DFT results

1. ScBiAl2O6 in R3, rhombohedral: DFT-HSE06 theoretical energy gap 3.78 eV
2. NbMoS3Se in P3m1, +3.6% biaxial strain in the (0001) plane, other dimensions held: PBE+D3(BJ) average nearest-neighbor distance ⟨dNN⟩ 2.482 Å, shortest Nb–X distance (X in the first shell) 2.463 Å, longest center-to-vertex distance in the Nb coordination polyhedron 2.603 Å
3. FeB-type YPt in Pnma, +2.4% uniaxial strain along [001]: DFT-PBE mean density of states in a window of roughly ±0.2 eV centred on EF 0.624 states/eV per atom
4. NbZrC2 in R-3m, rhombohedral, with the lattice vectors of HfZrC2: DFT (LDA) mean density of states in a window of roughly ±0.2 eV centred on EF 0.343 states/eV per atom, average band velocity magnitude at EF 5.943 10⁵ m/s
5. HgFeF5 in C2/c: PBE+U heat of formation -2.24 eV per atom
6. TiSiC2 in P3m1, trigonal, (11-20) in-plane biaxial strain of -1.5%: MACE-MPA-0+D3(BJ) (machine-learned potential) ΔE vs. the undeformed cell 5.095 meV atom⁻¹, average in-plane normal stress (+ tensile, − compressive) -4.740 GPa
7. BaSrTi2O6 in Amm2, on the lattice of BaSrZr2O6: PBE+U theoretical lowest direct bandgap 3.080 eV [lab value: BaSrTi2O6 (alloy, Pm-3m): smallest direct gap = 3.96 eV (film, optical transmittance)]
8. lanthanum yttrium oxide in P3m1, trigonal: HSE06@PBE theoretical energy gap 5.85 eV
9. TiTaGe2 in Pmm2, orthorhombic, (001) in-plane biaxial strain of +3.6%: DFT-r2SCAN theoretical energy gap 0.00 eV
10. ordered RbI0.5Br0.5 in P4/mmm, tetragonal, with the lattice vectors of Cs2IBr: RPBE theoretical lowest direct bandgap 3.433 eV
11. ordered ZnS0.875Se0.125 in P3m1, trigonal: DFT (LDA) unit-cell parameter a 3.760 Å, length of lattice vector c 24.61 Å, density 4.554 g/cm³, average nearest-neighbor distance ⟨dNN⟩ 2.295 Å
12. TaSbBr in P3m1, trigonal, with the lattice vectors of TaSbI: PBE+D3(BJ) theoretical energy gap 0.00 eV
13. HfVPtSe6 in P3m1, trigonal: PBE+D3(BJ) volume per atom 21.4 Å^3/atom
14. copper chromium disulfide in R-3m, rhombohedral: DFT-PBEsol largest local spin magnetic moment μ_spin 2.809 μB [lab value: CuCrS2 (R3m): ordered moment = 2.37 μB (for Cr, by neutron diffraction)]
15. CeGa3B3 in R3m, rhombohedral: DFT-r2SCAN theoretical energy gap 0.00 eV
16. CaMgPt3O8 in R3m, rhombohedral: DFT-PBEsol (remark: doubtful: it includes the strain energy of another functional's geometry) heat of formation -1.37 eV per atom
17. Cs2SBrF6 in Fm-3m, cubic: DFT-PBEsol heat of formation -1.90 eV per atom
18. ordered Hf0.5Zr0.5O2 in Pc, monoclinic: DFT-PBEsol heat of formation -3.54 eV per atom
19. Li2HfWSe6 in R3, rhombohedral: mBJ (remark: doubtful) conduction-band effective mass 1.04 m_e
20. ordered Cd0.5Hg0.5S in P-4m2, tetragonal, strained +2.25% in shear between [110] and [001]: HSE06@PBE theoretical energy gap 1.15 eV
21. C49 hafnium digermanide, (001) in-plane biaxial strain of +1%: LAK mean density of states in a window of roughly ±0.2 eV centred on EF 0.275 states/eV per atom
22. PtS, sheet: DFT-r2SCAN E_vac − EF 5.50 eV
23. BaLaBi in I4/mmm, tetragonal: DFT-PBE density 6.648 g/cm³, average nearest-neighbor distance ⟨dNN⟩ 3.562 Å, unit-cell parameter a 5.061 Å, length of lattice vector c 18.93 Å, Ba-site bond length averaged over the 13 nearest neighbours 4.108 Å
24. Ti8CN7 in Cmmm, orthorhombic: GFN1-xTB (tight binding) wavenumber of the lowest-lying optical phonon at the Brillouin zone centre (negative if imaginary) 117.0 cm^-1